Computed values

## antifluorite Li2Te, +2.25% uniaxial strain along [001]
PBE0@PBE results
calculated lowest direct band-gap energy E_dir: 4.482 eV

## orthorhombic Ba2In2O5, +2% uniaxial strain along [100], other dimensions held
PET-OMat-S (machine-learned potential) results
E(ε) − E(0): 2.847 meV per atom
uniaxial tensile stress (negative in compression): 2.515 GPa

## monoclinic FeTaO2Se2 (P2/m)
DFT (PBEsol) results
mean atomic volume: 15.6 Å^3/atom

## tetragonal CaNi2B2O6 (I-42m)
PBE+U results
ΔHf: -2.37 eV atom⁻¹

## tetragonal BaSrRu2O6 (barium strontium ruthenium oxide) (P4/mmm), +2% uniaxial strain along [110], other dimensions held
DFT (PBE) results
magnetization M: 0.39 μB per atom

## orthorhombic HfZrTaNb2N5 (Imm2)
PW91 results
N(E) within ~0.2 eV of EF: 0.391 states/eV per atom

## orthorhombic Ba2ScTaO6 (barium scandium tantalum oxide) (Pmm2), -3% biaxial strain in the (010) plane
DFT (PBEsol) results
E(ε) − E(0): 31.77 meV per atom
direction-averaged in-plane stress σip (positive for tension): -12.98 GPa

## tetragonal intermetallic TiPd2Mg (P4/mmm)
DFT (r2SCAN) results
remark: doubtful: it includes the strain energy of another functional's geometry
ΔHf: -0.64 eV atom⁻¹

## CdZnPbO4 (Pmma)
MACE-MPA-0+D3(BJ) (machine-learned potential) results
bulk modulus B0: 122 GPa

## tetragonal intermetallic Fe3CoPdNi (P4mm)
DFT (PBE) results
magnetization M: 1.81 μB per atom

## rhombohedral BaAl2SnO6 (barium aluminum tin oxide) (R32)
rigid-ion Morse (force field) results
remark: without LO-TO splitting
highest-frequency Γ mode without LO–TO splitting: 847 cm⁻¹

## vacancy-ordered double perovskite K2SnBr6 (Fm-3m), -0.75% biaxial strain in the (001) plane
DFT (PBEsol) results
density: 3.887 g cm⁻³
mean nearest-neighbour (NN) spacing: 2.849 Å
shortest Sn–X distance (X in the first shell): 2.607 Å
first-shell Sn bond distance (max.): 2.615 Å
perpendicular strain ε⊥ along the (001) normal: 0.823 %
measured: unstrained K2SnBr6 (phase not stated): density 3.783 g/cm³

## body-centered cubic Zr
DFT (PBEsol) results
mean nearest-neighbour (NN) spacing: 3.044 Å
cell length a: 3.514 Å
average distance from the Zr site to its 8 nearest neighbors: 3.044 Å
measured: a = 3.609 Å (β, cI2)

## orthorhombic InGaAsSb (Pmm2), at 2 GPa
PET-OMAD-S (machine-learned potential) results
mean atomic volume: 22.1 Å^3/atom

## orthorhombic intermetallic Fe2CoPt2Ru3 (Pmm2)
PET-OMat-S (machine-learned potential) results
ΔHf: 0.05 eV atom⁻¹

## tetragonal Cd4CI4 (I4/mmm)
SevenNet-l3i5 (machine-learned potential) results
mean atomic volume: 27.3 Å^3/atom

## trigonal Pb2CGe (P3m1)
PET-OMat-S (machine-learned potential) results
mean atomic volume: 26.1 Å^3/atom

## pyrite-type PdS2 (Pa-3)
SCAN results
N(E) within ~0.4 eV of EF: 0.545 states/eV per atom

## monoclinic Mg2Zn2STe3 (Pm)
PET-OMAD-S (machine-learned potential) results
mean atomic volume: 27.9 Å^3/atom

## VReS4, sheet, +1% biaxial strain in its plane
DFT (PBEsol) results
direction-averaged hole mass mh (harmonic mean): 3.480 mₑ
E(ε) − E(0): 2.466 meV per atom
mean in-plane stress (σxx + σyy)/2 (negative in compression): 1.631 N/m

## tetragonal GeZrO4 (P4/mmm)
DFT (PBEsol) results
mean atomic volume: 10.1 Å^3/atom
measured: GeZrO4 (I41/a): volume 10.41 Å³/atom (diffraction)

## tetragonal ZnO (zinc oxide) (P4/nmm)
rVV10 results
mean atomic volume: 13.8 Å^3/atom
measured: ZnO (P63mc): volume 11.90 Å³/atom (298 K, diffraction)

## orthorhombic K3RbSeTe4 (Imm2)
MACE-MPA-0 (machine-learned potential) results
ΔHf: -0.58 eV atom⁻¹

## orthorhombic intermetallic W5Mo (Cmmm), -3% uniaxial strain along [100], other dimensions held
EAM (force field) results
E(ε) − E(0): 23.47 meV per atom
uniaxial tensile stress (negative in compression): -15.91 GPa